* Cr in Im-3m, at 8 GPa: DFT (PBEsol) V/N 10.8 Å³ per atom; vs measured: Cr (Im-3m) at ambient pressure: volume 11.99 Å³/atom (diffraction)
* alpha-W: DFT (PBE) V/N 16.1 Å³ per atom; vs measured: volume 15.85 Å³/atom (diffraction)
* ordered Si0.5Ge0.5 in P-3m1, no. 164, under biaxial strain of +3% in the (0001) plane: Tersoff (force field) V/N 22.3 Å³ per atom
* Sr4Cl7F in P-43m, no. 215: DFT-LDA V/N 24.9 Å³ per atom
* CsCl-type RuAl: r2SCAN meta-GGA V/N 13.3 Å³ per atom; vs measured: volume 13.39 Å³/atom (diffraction)
* chalcopyrite LiGaTe2 in I-42d, no. 122: DFT-LDA V/N 28.2 Å³ per atom
* zinc blende ZnSe, [001] axis strained uniaxially by -1.6%: RPBE+D3 V/N 22.9 Å³ per atom; vs measured: unstrained ZnSe (F-43m): volume 22.76 Å³/atom (diffraction)
* B1 NaBr, P = 1 GPa: DFT (PBEsol) V/N 24.8 Å³ per atom; vs measured: NaBr (Fm-3m) at ambient pressure: volume 26.65 Å³/atom (305 K, diffraction)